DFT results

CaMgSb in I4/mmm
functional: HISS
calculated band-gap energy: 0.0 eV

(100)-oriented tetragonal ordered Mg₀.₅Cd₀.₂₅Zn₀.₂₅O surface in I4̄2m, No. 121, film 4.7 angstroms in thickness
functional: DFT-PBEsol
EA: 5.7 eV

ZrSe2 in Pca21, (100) surface, 10.0 Å film
functional: HSE06@PBE
EA: 2.8 eV
observed: ZrSe2 (P-3m1): electron affinity = 5.02 eV ((001) face, photoemission threshold minus known band gap)

(010)-oriented monoclinic IrCs₄O₄ surface in C2/m, No. 12, film 13.3 angstroms in thickness
functional: DFT-PBEsol
magnetic moment per atom: 0.3 Bohr magnetons per atom

rhombohedral ordered Ba₀.₅Sr₀.₅SeO₄ in R3̄, No. 148
functional: DFT-r2SCAN
heat of formation: -1.8 eV per atom

SrCa2Te3 in P-3m1, P substituting for Te (next to 6 Ca), 16.7% P
functional: DFT-HSE06
remark: doubtful: differences from other cells or methods may come from unequal k-meshes, smearings or other settings
largest on-site spin moment: 0.621 μB

tetragonal Ni₂ErP₂ in I4/mmm, No. 139
functional: DFT-PBEsol
unit-cell parameter a: 3.809 Å
length of lattice vector c: 9.303 Å

D019 GaMn₃ in P6₃/mmc, No. 194, Zr_Mn, site fraction 1/18
functional: DFT-HSE06
remark: not the ground state
N(E) within ~0.4 eV of EF: 0.393 states/eV per atom
spin polarization P close to the Fermi level: -37.40 %
net magnetic moment of the simulation cell (spin only): 71.17 μB
largest on-site spin moment: 4.402 μB

TiCuAl4 in I4/mmm, neutral N interstitial, 24-atom cell
functional: DFT-PBEsol
N(E) within ~0.4 eV of EF: 0.506 states/eV per atom

monoclinic SnAg₂BeTe₂S₂ in C2, No. 5
functional: DFT-HSE06
average distance from S to the nearest atom: 2.094 Å
average distance from Te to the nearest atom: 2.466 Å

MgIrRhAl in F-43m, (110) surface, 10.7 Å film
functional: r2SCAN+SOC
remark: doubtful
N(E) within ~0.2 eV of EF: 0.418 states/eV per atom

Co2Te2ClBr in Pmm2
functional: BEEF-vdW
spin polarization P close to the Fermi level: -3.37 %
largest on-site spin moment: 0.054 μB

(001)-oriented orthorhombic InMgSr₃ surface in Cmcm, No. 63, film 11.5 angstroms in thickness
functional: DFT-HSE06
remark: doubtful: it includes the strain energy of another functional's geometry
surface energy per unit area: 0.5 J m⁻²

tetragonal CuRh₃Mg₄ in I4/mmm, No. 139
functional: r2SCAN+rVV10
N(E) within ~0.2 eV of EF: 0.326 states/eV per atom

tetragonal AgPd₂Hf in P4/mmm, No. 123, Vac_Ag (q = 0), supercell of 32 atoms
functional: optB88-vdW
N(E) within ~0.4 eV of EF: 0.374 states/eV per atom

tetragonal Cu₄PdSr₂Sb₃ in P4̄m2, No. 115, Arᵢ (q = 0), supercell of 30 atoms
functional: DFT-r2SCAN
N(E) within ~0.4 eV of EF: 0.259 states/eV per atom

(100)-oriented tetragonal In₃TiZr₄ surface in I4/mmm, No. 139, film 4.3 angstroms in thickness
functional: DFT (LDA)
remark: doubtful: it includes the strain energy of another functional's geometry
surface energy per unit area: 1.6 J m⁻²

Cs2MoBr6 in Fm-3m, Se substituting for Br, 1 in 24
functional: DFT-HSE06
N(E) within ~0.4 eV of EF: 0.008 states/eV per atom
net magnetic moment of the simulation cell (spin only): 7 μB
largest on-site spin moment: 1.646 μB

Zr2Ta3C5 in I4/mmm, (001) surface, 11.3 Å film
functional: optB86b-vdW
calculated band-gap energy: 0.0 eV

Y3Co in Pnma, (100) surface, 10.3 Å film
functional: DFT-r2SCAN
E_vac − EF: 2.8 eV

ZnW8N9 in Cc, middle pair
functional: N12
remark: doubtful: it includes the strain energy of another functional's geometry
pair interaction energy E_int (negative values indicate attraction): 0.145 eV

(110)-oriented NaCl-type RuH surface, film 5.6 angstroms in thickness
functional: HISS
N(E) within ~0.2 eV of EF: 0.383 states/eV per atom

LiTlCl4 in C2/m, neutral Cl vacancy (next to 2 Li and 1 Tl), 36-atom cell, from the pure elements
functional: r2SCAN+D3(BJ)
defect formation energy: 1.8 eV

BaNbP2O8 in P-3m1, Si substituting for P, 1 in 6
functional: HISS
N(E) within ~0.4 eV of EF: 0.189 states/eV per atom